Calculated properties

| Formula | Symmetry | Case | Functional | Volume [Å³/atom] | measured |
|---|---|---|---|---|---|
| W3Ag | Pm-3m | - | GGA-PBEsol | 16 | - |
| α-titanium | - | under an applied pressure of 10 GPa | GGA-PBE | 16 | Ti (P63/mmc) at ambient pressure: volume = 17.64 Å³/atom (diffraction) |
| β-AgI | P63mc | - | GGA-PBEsol | 34 | volume = 34.03 Å³/atom (diffraction) |
| Ni2 Si2 Y1 | I4/mmm | - | LDA | 14 | volume = 14.97 Å³/atom (diffraction) |
| TiSiC2 | P3m1 | +1% uniaxial strain along [1-100] | MACE-MPA-0 (machine-learned potential) | 12 | - |
| As1 Na1 Zn1 | P4/nmm | - | rSCAN | 20 | - |
| AgCuTi | P3m1 | - | GGA-PBEsol | 15 | - |
| zinc-blende SiGe | - | -1.5% (001) biaxial strain | Tersoff (force field) | 21 | - |
| O3-NaCoO2 | R-3m | - | GGA-PBEsol | 9 | - |
| Al2 N1 P1 | Pmc2<sub>1</sub> | - | GGA-PBE | 15 | - |
| zinc telluride | - | under an applied pressure of 1 GPa | bond-order (force field) | 27 | ZnTe (F-43m) at ambient pressure: volume = 28.22 Å³/atom (diffraction) |
| rock-salt HfC | Fm-3m | -3% uniaxial strain along [001] | GGA-PBEsol | 12 | - |
| rock-salt vanadium carbide | Fm-3m | - | GGA-PBEsol | 9 | volume = 9.14 Å³/atom (diffraction) |
| cubic perovskite CsCdF3 | Pm-3m | -1% biaxial strain in the (001) plane | r²SCAN | 18 | - |
| α-GeTe | R3m | - | GGA-PBEsol | 26 | GeTe (Fm-3m): volume = 27.27 Å³/atom (diffraction) |
| alpha-tin | - | - | PET-OMAD-S (machine-learned potential) | 35 | volume = 34.19 Å³/atom (diffraction) |
| TiNiSi | F-43m | - | GGA-PBEsol | 14 | TiNiSi (Pnma): volume = 13.19 Å³/atom (diffraction) |
| zirconium monosulfide | P4/nmm | - | r²SCAN | 18 | volume = 19.88 Å³/atom (diffraction) |
| C1 Nb1 Ru1 V1 | P-6m2 | - | PET-MAD-S 1.6 (machine-learned potential) | 13 | - |
| Cd4 S1 Se3 | Cm | - | GGA-PBE | 29 | - |
| Ta3InC | Pm-3m | - | GGA-PBEsol | 16 | - |
| Al2PAs | P3m1 | - | GGA-PBE | 22 | - |
| Pd2Si | Fm-3m | - | GGA-PBEsol | 15 | Pd2Si (P-62m): volume = 13.94 Å³/atom (diffraction) |
| B2 CuPd | - | - | GGA-PBEsol | 13 | volume = 13.34 Å³/atom (diffraction) |
| calcium cyanamide | R-3m | - | PET-OMat-S (machine-learned potential) | 15 | volume = 14.54 Å³/atom (diffraction) |
| Ga3 N1 P2 | P3m1 | - | SevenNet-0 (machine-learned potential) | 18 | - |
| tetragonal lead tungstate | - | - | GGA-PBEsol | 15 | volume = 14.91 Å³/atom (diffraction) |
| silver | - | - | GGA-PBE | 18 | volume = 17.06 Å³/atom (diffraction) |
| C1 Hf2 N2 Zr1 | P-3m1 | - | LDA | 12 | - |
| L12 Pt<sub>3</sub>Sn | Pm-3m | - | GGA-PBE | 17 | volume = 16.00 Å³/atom (diffraction) |
| Cu3 Ni1 | P-6m2 | - | PET-OMat-S (machine-learned potential) | 11 | - |
| La3PbTe4 | Pm-3m | - | rev-vdW-DF2 | 35 | - |